First-principles data

Experiment gives CdF2 (Fm-3m) a band gap of 8.0 eV (cubic fluorite). With HSE06@PBE, we obtain for fluorite CdF2 in Fm-3m a calculated band gap of 5.10 eV.

As measured, ZnSe (F-43m) has a band gap of 2.8 eV (0 K). Calculations on zinc-blende ZnSe in F-43m with PBE yield a calculated band gap of 1.37 eV.

Calculations on AlGa2NAs2 in I-4m2 ((001) in-plane biaxial strain of +2%) with PBE (remark: doubtful: the gap is so narrow that the bands may be crossed or inverted) yield a calculated band gap of 0.03 eV.

Calculations on InAl2P2As in I-4m2 with LDA yield a calculated band gap of 1.38 eV.

Calculations on PdLi2O2 in Immm (uniaxial [010] strain of -0.75%) with PBEsol yield a calculated band gap of 1.18 eV.

Calculations on NbVHfN3 in I4mm (lattice parameters set to HfTiNbN3 values) with r2SCAN+SOC yield a calculated band gap of 0.00 eV.

With HSE06@PBE, we obtain for AlYN2 in P3m1 ((0001) in-plane biaxial strain of +1%) a calculated band gap of 2.91 eV.

Calculations on Al3PAs2 in P3m1 ((10-10) in-plane biaxial strain of -2%) with HSE06+D3(BJ) yield a calculated band gap of 1.87 eV.

In experiments on unstrained Cs2SnCl6 (vacancy-ordered double perovskite, Fm-3m), the band gap is 3.9 eV. With HSE06@PBE, we obtain for vacancy-ordered double perovskite Cs2SnCl6 in Fm-3m (+1% biaxial strain in the (001) plane, other dimensions held) a calculated band gap of 4.05 eV.

Experimentally, unstrained AlP (F-43m) has a band gap of 2.5 eV. With HSE06, we obtain for zinc-blende AlP in F-43m ((001) in-plane biaxial strain of +1%) a calculated band gap of 2.24 eV.

When BeSe (F-43m) is measured, the band gap is 4.3 eV (adamantine, 300 K). With GW (G₀W₀@PBEsol), we obtain for zinc-blende BeSe in F-43m a calculated band gap of 3.65 eV.

In the lab, unstrained RuAs2 (Pnnm) shows a band gap of 0.8 eV (powder, 300 K, optical reflectance). Calculations on marcasite-type RuAs2 in Pnnm (+1% biaxial strain in the (001) plane) with PBE0@PBE yield a calculated band gap of 1.57 eV.

When BAs (F-43m) is measured, the band gap is 1.82 eV (zincblende). With HSE06, we obtain for zinc-blende BAs a calculated band gap of 1.86 eV.

With r2SCAN, we obtain for half-Heusler RhTiSb a calculated band gap of 0.94 eV.

With HSE06@PBE, we obtain for CaCS3 in R-3c a calculated band gap of 2.44 eV.

With PBE, we obtain for PtRu2 in P-3m1 a calculated band gap of 0.00 eV.